Computed values

hexagonal close-packed nickel / LAK / density of states within about 0.4 eV of the Fermi level: 1.138 states/eV per atom / spin polarisation near the Fermi level: -77.57 % / largest spin moment on one atom: 0.791 μB [experimental value: Ni (Fm-3m): ordered moment = 0.62 μB (for Ni, neutron scattering)]
PbGeCSi [R3m], N substituting for C, 14.3% N / PBEsol / density of states within about 0.4 eV of the Fermi level: 0.152 states/eV per atom